DFT results

SnSi<sub>2</sub>Ge<sub>3</sub> [P3m1], B replacing Si (BSi) (site 1 of 2), 25% B-doped by DFT (LDA) → lattice parameter along the a axis 3.891 Å, lattice parameter c 9.833 Å, average nearest-neighbor distance at the 4-coordinate dopant site 2.222 Å, ΔV/V (per-atom volumes) -6.482 %
yttrium scandium nitride (YSc<sub>2</sub>N<sub>3</sub>) [C2/m], Ti replacing Sc (TiSc) (site 1 of 3), 1/8 substitution by PET-OMat-S (machine-learned potential) → substitution energy 0.47 eV
theta-aluminum(III) oxide, (100) surface, slab thickness = 17.4 Å by DFT (LDA) → calculated VBM–CBM gap 4.11 eV; vs observed: bulk Al2O3 (θ, C2/m): band gap = 7.4 eV
SnGeSiN<sub>4</sub> [Pm], C replacing N (CN) (site 8 of 8), 6.25% C-doped by vdW-DF-cx → M<sub>tot</sub> per cell 1 μB, largest single-site spin moment (m<sub>max</sub>) 0.568 μB
Pb<sub>3</sub>Se<sub>2</sub>Te [I4/mmm], (110) surface, slab thickness = 6.2 Å by DFT-PBE → ionisation energy 4.26 eV
Sn2CGe [R3m], (11-20) surface, 5.9 Å film by DFT-PBE → ionisation energy 4.21 eV
HfPtSe4, sheet by r²SCAN+rVV10 → electron affinity χ 4.62 eV
ordered Si<sub>0.5</sub>Ge<sub>0.25</sub>Sn<sub>0.25</sub> [P3m1] by SCAN → calculated ε(lowest unoccupied) − ε(highest occupied) 0.000 eV
Nb3Br8 [R-3m], sheet, 2 layers by HSE06@PBE → calculated smallest direct gap 0.323 eV; vs observed: bulk Nb3Br8 (layer-dimerized low-temperature phase, R-3m): optical gap = 0.37 eV (single crystal, FTIR transmission spectroscopy)
germanium(IV) oxide [R32] by DFT-PBE (remark: doubtful) → mean nearest-neighbour (NN) spacing 1.774 Å, average distance from Ge to its 4 nearest neighbors 1.777 Å
ditantalum silicide [I4/mcm], neutral vacant Si site (VSi), cell size N<sub>atoms</sub> = 24 by DFT-PBEsol → density of electronic states g(E) within roughly 0.4 eV on either side of the Fermi level 0.684 states/eV per atom
intermetallic La<sub>3</sub>Sc [Pm-3m] by DFT (LDA) → calculated VBM–CBM gap 0.00 eV
Ni3In2Bi2 [C2/m] by DFT-PBE → V/N 20.2 Å³/atom
RuCoNiAl [F-43m], (110) surface, 6.1 Å film by DFT-PBEsol → specific surface energy 2.41 J/m2
Ga4AlAs5 [Imm2] by DFT (r2SCAN) → lattice parameter along the a axis 4.010 Å, lattice constant b 20.04 Å, lattice parameter c 5.668 Å, density 4.961 g/cm³, mean nearest-neighbour (NN) spacing 2.453 Å, min. internuclear distance 2.451 Å
Zn<sub>3</sub>Mg<sub>3</sub>SSe<sub>5</sub> [Cm], (010) surface, slab thickness = 18.5 Å by HSE06@PBE → ionisation energy 6.63 eV
AgCuAs2Te2 [Pmn21, No. 31] by PET-OMat-S (machine-learned potential) (remark: without LO-TO splitting) → highest optical phonon frequency at Γ 218 cm-1
ZnSrBaTeO<sub>6</sub> [F-43m] by DFT-PBEsol → polycrystalline shear modulus in the Voigt-Reuss-Hill approximation 67.84 GPa, modulus of elasticity (Hill average) 174.6 GPa, maximum phonon frequency at Γ (simulation cell) 717.5 cm-1, Poisson's ratio (Voigt–Reuss–Hill average) 0.287, isotropic aggregate V<sub>P</sub> 5.863 km s⁻¹, transverse elastic wave velocity in the polycrystal 3.205 km s⁻¹
ZrTi7N4 [Amm2], neutral Ti vacancy (site 3 of 4), 24-atom cell, from the pure elements by PET-MAD-S 1.6 (machine-learned potential) → formation energy E<sub>f</sub> 3.51 eV
molybdenum niobium arsenide (MoNbAs<sub>2</sub>) [P-3m1] by PET-MAD-S 1.6 (machine-learned potential) → V/N 16.9 Å³/atom
lithium magnesium manganese oxide (LiMg<sub>6</sub>MnO<sub>8</sub>) [P4/mmm], H replacing O (HO) (next to 6 Mg), 1/16 substitution by DFT-PBEsol → lattice parameter along the a axis 4.216 Å, lattice parameter c 8.433 Å, average nearest-neighbor distance at the 6-coordinate dopant site 2.191 Å, ΔV/V (per-atom volumes) 1.429 %
ordered CdS<sub>0.5</sub>Se<sub>0.5</sub> [P3m1], (11-20) surface, slab thickness = 6.4 Å by DFT-PBE → calculated smallest direct gap 1.814 eV
CuSe2 [Pnnm] by DFT-PBEsol → density of electronic states g(E) within roughly 0.4 eV on either side of the Fermi level 0.470 states/eV per atom
Mg5Zn [P-62m] by PET-OMat-S (machine-learned potential) → ΔE<sub>mix</sub> vs. P63/mmc Zn and P63/mmc Mg -9.259 meV atom⁻¹
Ta2NbC3 [P-3m1], (10-10) surface, 8.2 Å film by DFT-PBEsol → specific surface energy 3.66 J/m2
Ge3N4, (0001) film, about 8 Å thick by HSE06@PBE → ionisation energy 6.78 eV
ordered Al<sub>0.5</sub>In<sub>0.5</sub>P [P-4m2] by GLLB-SC → electron band mass 0.33 mₑ
orthorhombic SnAg<sub>3</sub>, (100) surface, slab thickness = 9.5 Å by DFT-PBEsol → work function 4.50 eV
AlZr2NbO8 [I-4] by DFT (r2SCAN) → ΔE<sub>f</sub> -3.44 eV/atom
wurtzite tin monocarbide [P6<sub>3</sub>mc], neutral Sn antisite on the C site (SnC), 36-atom supercell, C-rich conditions by PBE+D3 (remark: doubtful: it includes the strain energy of another functional's geometry) → formation energy E<sub>f</sub> 1.16 eV
chromium disilicide [I4/mmm], vanadium replacing Cr, 1/9 substitution by AM05 (remark: doubtful) → density of electronic states g(E) within roughly 0.4 eV on either side of the Fermi level 0.234 states/eV per atom
intermetallic FeCo<sub>2</sub>, (0001) thin film, ~12 Å thick ({111} of the parent cubic lattice), outermost Co replaced by Pd by PW91 → density of electronic states g(E) within roughly 0.2 eV on either side of the Fermi level 0.798 states/eV per atom, spin polarisation in the vicinity of the Fermi level -55.01 %, largest single-site spin moment (m<sub>max</sub>) 2.693 μB